(1 0 0) FeMn2 surface (space group #12), 13.0 Å film; PBEsol (remark: doubtful); density of states within about 0.2 eV of the Fermi level 1.202 states/eV per atom; spin polarisation near the Fermi level -1.69 %; largest spin moment on one atom 2.411 μB
(0 1 0) GaNi2Y2 surface (space group #71), 7.9 Å film; HSE06 (remark: doubtful: it includes the strain energy of another functional's geometry); surface energy 1.4 J/m²
ordered In1.5Ga0.5S2Te (space group #8), nitrogen incorporated on the sulfur sublattice (NS) (site 4 of 4), 1 in 12; PBEsol; substitution energy 2.7 eV
IrBiSb (space group P-1), neutral Ir-on-Sb antisite, 36-atom cell; HSE06; calculated widest gap near the Fermi level 0.370 eV; calculated gap between filled and empty levels 0.370 eV
uranium monoarsenide (space group #221); PBEsol; volume 20 Å³ per atom; vs measured: UAs (Fm-3m): volume 23.96 Å³/atom (diffraction)
RhNaRb2Cl6 (space group #164); r2SCAN; hole mass (harmonic mean over directions) 3.550 m_e
RuBa3Sb2O6 (space group #164); BLYP (remark: doubtful: it includes the strain energy of another functional's geometry); formation energy -1.7 eV per atom
(0 1 0) Mo2WVSi8 surface (space group #35), 11.7 Å film; LDA (remark: doubtful: it includes the strain energy of another functional's geometry); surface energy 2.6 J/m²